DFT results

Formula, Case, Functional, Computed band gap [eV], experimental value
alpha-Bi2Se3, "two-dimensional (2D) nanosheet, 3 layers", LDA, 0.31, "Bi2Se3 (tetradymite-type layered, R-3m): optical gap 0.82 eV (few layers, film, 2 layers, optical absorption)"